DFT results

CHf<sub>4</sub>N<sub>3</sub> (Pmmm) was studied in PET-OMat-S (machine-learned potential) (remark: without LO-TO splitting), where its highest zone-center phonon frequency equals 595 cm-1.

Within PBEsol, PdIn (Pm-3m) (+0.75% uniaxial strain along [111]) (remark: without LO-TO splitting) is found to have a highest zone-center phonon frequency of 147 cm-1.

Within PBEsol+D3(BJ), IO2F (Cc) (remark: doubtful: this method may have relaxed the cell to another structure than the given one; without LO-TO splitting) is found to have a highest zone-center phonon frequency of 768 cm-1.

Cs<sub>3</sub>RbTe<sub>2</sub> (P-4m2) (+1.5% (001) biaxial strain) was studied in HSE06 (remark: without LO-TO splitting), where its highest zone-center phonon frequency equals 74 cm-1.

Ge<sub>2</sub>HgNiY (I-4m2) (+0.75% (001) biaxial strain) was studied in r2SCAN (remark: without LO-TO splitting), where its highest zone-center phonon frequency equals 272 cm-1.

BaNb2O6 (C2/m) was studied in PBEsol (remark: without LO-TO splitting), where its highest zone-center phonon frequency equals 838 cm-1.

Within r2SCAN, CrTi<sub>4</sub> (I4/m) (+3% (001) biaxial strain) (remark: without LO-TO splitting) is found to have a highest zone-center phonon frequency of 249 cm-1.

Within r2SCAN, RhV<sub>8</sub> (I4/mmm) (ε_[001] = +1.2%, uniaxial) (remark: without LO-TO splitting) is found to have a highest zone-center phonon frequency of 329 cm-1.

Within r2SCAN+D3(BJ)-ATM, Rb3LuCl6 (R-3) (remark: without LO-TO splitting) is found to have a highest zone-center phonon frequency of 277 cm-1.

Within r2SCAN, SbAsO4 (I41/a) (remark: without LO-TO splitting) is found to have a highest zone-center phonon frequency of 789 cm-1.

BaCa<sub>4</sub>Cd (P4/mmm) (-1.5% (001) biaxial strain) was studied in PBEsol (remark: without LO-TO splitting), where its highest zone-center phonon frequency equals 169 cm-1.

AlScZr<sub>2</sub> (I-4m2) was studied in r2SCAN (remark: without LO-TO splitting), where its highest zone-center phonon frequency equals 258 cm-1.

CdFr<sub>2</sub>H<sub>4</sub> (I4/mmm) ([001]–[110] shear strain: +5.4%) was studied in r2SCAN (remark: without LO-TO splitting), where its highest zone-center phonon frequency equals 1096 cm-1.

Ga4NP2Bi (Pmm2) was studied in PET-OMAD-S (machine-learned potential) (remark: without LO-TO splitting), where its highest zone-center phonon frequency equals 430 cm-1.

Within PBEsol, α-PdTi (remark: without LO-TO splitting) is found to have a highest zone-center phonon frequency of 247 cm-1.

Within HSE06+D3(BJ), 3R-tantalum carbosulfide (R-3m) (remark: without LO-TO splitting) is found to have a highest zone-center phonon frequency of 640 cm-1.

MgSb2O6 (C2/m) was studied in SevenNet-l3i5 (machine-learned potential) (remark: without LO-TO splitting), where its highest zone-center phonon frequency equals 744 cm-1.

Within PET-OMat-S (machine-learned potential), C<sub>3</sub>MoTaW (P-6) (remark: without LO-TO splitting) is found to have a highest zone-center phonon frequency of 622 cm-1.

Within HSE06, BaAuPb3 (I4mm) (on the lattice of BaAuIn3) (remark: without LO-TO splitting) is found to have a highest zone-center phonon frequency of 150 cm-1.

AuNiTi<sub>2</sub> (P4mm) was studied in HSEsol (remark: without LO-TO splitting), where its highest zone-center phonon frequency equals 323 cm-1.

Within r2SCAN, At<sub>3</sub>CsRb<sub>2</sub> (P-3m1) (+0.5% (0001) biaxial strain) (remark: without LO-TO splitting) is found to have a highest zone-center phonon frequency of 80 cm-1.

Within PET-OMAD-S (machine-learned potential), N<sub>2</sub>SZr<sub>2</sub> (I4/mmm) (remark: without LO-TO splitting) is found to have a highest zone-center phonon frequency of 616 cm-1.

WH (tungsten monohydride) (P6<sub>3</sub>/mmc) (-4.5% (0001) biaxial strain, out-of-plane dimension fixed) was studied in HISS+SOC (remark: without LO-TO splitting), where its highest zone-center phonon frequency equals 1243 cm-1.

Within PBEsol, CaIn<sub>4</sub>La (Imm2) (ε_[100] = -3%, uniaxial) (remark: without LO-TO splitting) is found to have a highest zone-center phonon frequency of 164 cm-1.

Within PBEsol, ZnAg2TiS4 (I-4) (remark: without LO-TO splitting) is found to have a highest zone-center phonon frequency of 403 cm-1.

Within PBEsol, LuMgTi4Co6 (I4/mmm) (remark: without LO-TO splitting) is found to have a highest zone-center phonon frequency of 308 cm-1.

Cl<sub>2</sub>IPZn<sub>3</sub> (Pm) was studied in r2SCAN (remark: without LO-TO splitting), where its highest zone-center phonon frequency equals 393 cm-1.

Experimentally, unstrained YInO3 (P63cm) has a highest zone-centre phonon of 611 cm⁻¹ (powder, 295 K, Raman). Within r2SCAN+D3(BJ), orthorhombic yttrium indium oxide (+1.6% (010) biaxial strain, out-of-plane dimension fixed) (remark: without LO-TO splitting) is found to have a highest zone-center phonon frequency of 598 cm-1.

Within HSE06, MoPt (P-6m2) (remark: without LO-TO splitting) is found to have a highest zone-center phonon frequency of 217 cm-1.

Within PBEsol, Ag<sub>2</sub>GaLuS<sub>4</sub> (I-4) (remark: without LO-TO splitting) is found to have a highest zone-center phonon frequency of 341 cm-1.

NiSbTe (P3m1) was studied in r2SCAN+rVV10 (remark: without LO-TO splitting), where its highest zone-center phonon frequency equals 228 cm-1.

Au<sub>5</sub>Ta (C2/m) was studied in r2SCAN (remark: without LO-TO splitting), where its highest zone-center phonon frequency equals 158 cm-1.